{"compound": "Mg2Zn2S2SeTe", "space_group": "Pmm2", "system": "1 + 1 superlattice", "method": "r²SCAN", "calculated VBM–CBM gap [eV]": 1.59}
{"compound": "VSn", "space_group": "P6/mmm", "method": "PBEsol", "calculated VBM–CBM gap [eV]": 0.00}
{"compound": "rock-salt CdTe", "space_group": "Fm-3m", "method": "HSE06", "calculated VBM–CBM gap [eV]": 0.00, "experimental value": "CdTe (F-43m): band gap = 1.44 eV"}
{"compound": "Mg4La6GaSn", "space_group": "Cmmm", "system": "2 + 2 superlattice", "method": "r²SCAN", "calculated VBM–CBM gap [eV]": 0.00}